compound, space group, case, functional, remark, result, lab value
rhombohedral InN2Sc, R-3m, uniaxial strain ε = -3% along [0001], DFT (PBE), -, theoretical bandgap 1.16 eV, -
monoclinic Ge2NiSi2Zr, C2, -, r2SCAN+rVV10, -, cell volume per atom 15.6 Å³/atom, -
tetragonal CdHgSe2, P-4m2, -, DFT (PBE), -, bulk modulus 44 GPa, -
orthorhombic B2Fe, Pnma, +1% equibiaxial strain in (010), PET-OMat-S+D3(BJ) (machine-learned potential), -, cell volume per atom 7.2 Å³/atom, unstrained B2Fe (P6/mmm): volume = 8.12 Å³/atom (diffraction)
orthorhombic CdO7Zn6, Imm2, -, MACE-MPA-0 (machine-learned potential), -, bulk modulus 120 GPa, -
HfSnC2, Cm, +4.5% shear strain between [010] and [001], DFT (PBE), -, mean NN distance 2.181 angstrom; shortest bond length from Hf to its first coordination sphere 2.172 angstrom; longest Hf–X distance (X = first-shell neighbor) 2.195 angstrom, -
rhombohedral AlInMgO4, R3m, at 4.5 gigapascals, r2SCAN meta-GGA, -, cell volume per atom 10.9 Å³/atom, -
orthorhombic Ca2Si, Pnma, uniaxial strain ε = -1% along [010], DFT (PBEsol), -, theoretical smallest valence-to-conduction band gap at the same k-point 0.208 eV, "unstrained Ca2Si (Pnma): band gap = 0.9 eV (298 K, from conductivity slope or optical absorption edge, not stated which)"
hexagonal Ba3Nb2O9Sr, P6_3/mmc, uniaxial strain ε = +0.75% along [1-100], DFT (PBEsol), -, cell volume per atom 16.5 Å³/atom, unstrained Ba3Nb2O9Sr (P63/mmc): volume = 16.33 Å³/atom (diffraction)
Ge2SnTiO6, R3m, -, DFT (PBE), -, θD from elastic constants 376.9 K, -
hexagonal HgMn4Pb, P-6m2, -1.2% equibiaxial strain in (10-10), DFT-LDA, -, DOS within ~0.2 eV of EF 1.034 states/eV per atom; spin polarisation of the electronic states near the Fermi level 18.66 %; highest spin moment of any atom 3.110 Bohr magnetons, -
trigonal Ga2In2SSe3, P3m1, "(0001) in-plane biaxial strain of +2%, no out-of-plane cell relaxation", DFT (PBEsol), -, theoretical smallest valence-to-conduction band gap at the same k-point 0.390 eV, -
trigonal HgS2Zn, P3m1, +1.6% equibiaxial strain in (0001), DFT-LDA, -, (0001) out-of-plane strain -1.289 %, -
tetragonal HfO6Pb2Ti, P4mm, -0.75% equibiaxial strain in (100), DFT (PBE), -, static k value 117.2, -
Ti3TaNb4Ru8, P4mm, "+1% biaxial strain in the (100) plane, other dimensions held", PET-OMat-S (machine-learned potential), -, strain energy 4.624 meV per atom; mean in-plane stress (negative in compression) 4.678 GPa, -
rhombohedral CuRu3, R-3m, -, SevenNet-l3i5 (machine-learned potential), -, enthalpy of formation 0.17 eV per atom, -
orthorhombic BFe, Pnma, -, DFT (PBE), -, net spin moment 0.56 μB/atom, "saturation moment per atom = 0.56 μB (BFe type, bulk magnetic measurements)"
cubic AgCl6Cs2Y, Fm-3m, -, GLLB-SC, doubtful, electron band mass 0.56 m₀, -
rhombohedral Bi2S3Sb2Te3, R3m, -, SevenNet-0+D3(BJ) (machine-learned potential), -, cell volume per atom 28.4 Å³/atom, -
Zr2TiMoS8, P2/m, "+2% uniaxial strain along [100], other dimensions held", rev-vdW-DF2, -, mean NN distance 2.470 angstrom; shortest bond length from Mo to its first coordination sphere 2.462 angstrom; longest Mo–X distance (X = first-shell neighbor) 2.472 angstrom, -
Ni, Fm-3m, -, DFT (PBE), -, DOS within ~0.2 eV of EF 1.700 states/eV per atom; Fermi velocity averaged over the Fermi surface 2.770 10⁵ m/s; spin polarisation of the electronic states near the Fermi level -79.83 %; polycrystalline shear modulus in the Voigt-Reuss-Hill approximation 93.21 GPa; Hill-averaged Young's modulus 241.2 GPa; elastic stiffness constant C11 273.1 GPa, "shear modulus = 78 GPa (approximate), Young's modulus = 207 GPa, C11 = 246.5 GPa (fcc)"
SrCaCo2O4, I4/mmm, -, RPBE, -, DOS within ~0.2 eV of EF 0.706 states/eV per atom; spin polarisation of the electronic states near the Fermi level -73.37 %; highest spin moment of any atom 1.789 Bohr magnetons, -
tetragonal O6PbSnTi2, P4mm, -, SCAN, doubtful: it includes the strain energy of another functional's geometry, enthalpy of formation -2.55 eV per atom, -
SbScSeTe2, -, "ultrathin sheet, under an in-plane biaxial strain of +4%", DFT-LDA, doubtful, conduction band minimum below the vacuum level 4.62 eV, -